We ran PBE+D3(BJ) on Bi substituting for S (site 3 of 3) in Hf2TiS3Se3 (P3m1) (1 in 12) (remark: doubtful: the moment doesn't fit the electron count, so bands are partly filled on this k-mesh) and found that its net spin moment of the cell is 0.534 μB and its largest spin moment on one atom is 0.061 μB.
We ran DFT (r2SCAN) on HgPb2SnS4 (P2/m) (remark: doubtful: the cell and its end members may not have kept one structure) and found that its energy of mixing from Pb3SnS4 and Hg3SnS4 in the Cmmm structure is 30.52 meV/atom.
When a neutral Ge vacancy in CaRu2Ge2 (I4/mmm) (25-atom cell, from the pure elements) is calculated with PET-OMat-S (machine-learned potential), the defect formation energy is 3.82 eV.
We ran PET-OMAD-S (machine-learned potential) on the (112̄0) facet of hexagonal La₃ScGe₃ (P6̄m2, No. 187) (7.0 Å slab) and found that its surface energy is 0.93 J/m2.
When WSeS (R3m) is measured, the optical gap is 1.84 eV (film, 1 layer, photoluminescence band centre). We ran HSE06@PBE on substitutional Mo on the W site (next to 6 S) in trigonal WSeS (P3m1, No. 156) (1/12 substitution) and found that its computed widest gap near the Fermi level is 1.229 eV and its computed gap between filled and empty levels is 1.229 eV.
When triclinic ordered HfSnS₂.₅SeTe₀.₅ (P1, No. 1) is calculated with PET-MAD-S 1.6 (machine-learned potential), the bulk modulus is 40 GPa.
Experiment gives InGaS3 (P61) a band gap of 2.73 eV (imaging spectroscopic ellipsometry). We ran r2SCAN+D4 on InGaS3 (R32) and found that its computed band gap is 0.99 eV.
When rhombohedral ordered CaHf₀.₅Zr₀.₅S₃ (R3, No. 146) is calculated with HSE06@PBE, the computed band gap is 2.69 eV.
We ran WC on the (010) facet of monoclinic MgMnS₂ (Cm, No. 8) (7.3 Å slab) (remark: not the ground state) and found that its ionization energy is 5.12 eV.
When the (112̄0) facet of rhombohedral ordered In₀.₅Al₀.₅As₀.₅Sb₀.₅ (R3m, No. 160) (8.7 Å slab) is calculated with PBE+D3, the electron affinity is 3.80 eV.
We ran RPBE on Pb substituting for In in InGa2N3 (P63mc) (1 in 6) and found that its computed widest gap near the Fermi level is 0.352 eV and its computed gap between filled and empty levels is 0.000 eV.
When a (001) thin film of TaC (approximately 11 Å thick, with Zr on the outermost Ta sites) is calculated with BLYP, the work function is 2.72 eV.